First-principles data

With GGA-PBEsol, we obtain for beta-NiZn (Pm-3m) a lattice constant a of 2.843 Å, a mass per unit volume of 8.968 g/cm3 and an average nearest-neighbour interatomic distance of 2.462 Å. Measurements on it find a = 2.91 Å (CsCl type).
Calculations on ordered In1.5Ga0.5O3 (#146) with GGA-PBE yield a lattice constant a of 5.455 Å, a lattice parameter c of 14.45 Å, a mass per unit volume of 6.827 g/cm3, an average nearest-neighbour interatomic distance of 2.077 Å, a shortest In–neighbor distance in the first coordination shell of 2.134 Å and a d_max from In to its first coordination shell of 2.311 Å.
With PBE+D3(BJ), we obtain for CrF2 (#14) a lattice constant a of 3.604 Å, a cell parameter along the b axis of 4.672 Å, a lattice parameter c of 5.514 Å, a mass per unit volume of 3.761 g/cm3, an average nearest-neighbour interatomic distance of 1.978 Å and a lattice angle β of the conventional cell of 121.1 deg. In the lab, it shows a = 3.513, b = 4.713, c = 5.565 Å (293 K, powder XRD, on the paper's own axes) and a density of 3.79 g/cm³ (monoclinic).
Calculations on RuCo2Si6 (#164) (+3% uniaxial strain along [0001]) with GGA-PBEsol yield a lattice constant a of 3.728 Å, a lattice parameter c of 9.944 Å, a mass per unit volume of 5.374 g/cm3, an average nearest-neighbour interatomic distance of 2.300 Å, a shortest Ru–neighbor distance in the first coordination shell of 2.433 Å and a d_max from Ru to its first coordination shell of 2.565 Å.